First-principles data

According to OFR2, FePt (space group Pmma) has a net moment of 0.00 μB per atom. As measured, FePt (L1_0, P4/mmm) has a saturation moment per atom of 1.7 μB (approximate value, magnetometry).
At the r2SCAN level, ZrFe5 (space group F-43m) shows a net moment of 1.95 μB per atom.
According to WC, D03 Fe3Ge (+2.4% uniaxial deformation along [111]) has a net moment of 1.55 μB per atom. In experiments on unstrained Fe3Ge (Fm-3m), the saturation moment per atom is 1.323 μB (saturation magnetisation).
According to TM, Pt2Fe7 (space group P-31m, #162) has a net moment of 2.20 μB per atom.
According to PBEsol+SOC, MnIn (space group P6/mmm, #191) (-2% uniaxial deformation along [11-20]) has a net moment of 1.54 μB per atom.
According to HSE12s, rutile vanadium dioxide (space group P42/mnm, #136) (+2% uniaxial deformation along [110]) has a net moment of 0.33 μB per atom.
At the HISS level, Mn2FeAl (space group P4/mmm, #123) (constrained to the Mn2FeGa lattice) (remark: doubtful: it relaxed to a cell whose proportions differ from the given one's by over 8%) shows a net moment of 2.75 μB per atom.
According to LDA, CeTeH (space group P63/mmc, #194) has a net moment of 0.33 μB per atom.
According to HSE12s, ScMnCo4 (space group F-43m, #216) has a net moment of 1.98 μB per atom.
At the r2SCAN level, GeCu2O4 (space group Fddd, #70) shows a net moment of 0.00 μB per atom.
At the LDA level, Ti3RuCd2 (space group P4/mmm, #123) shows a net moment of 0.00 μB per atom.
According to MS0, Rb2LiMoF6 (space group Fm-3m, #225) (constrained to the K2LiMoF6 lattice) has a net moment of 0.30 μB per atom.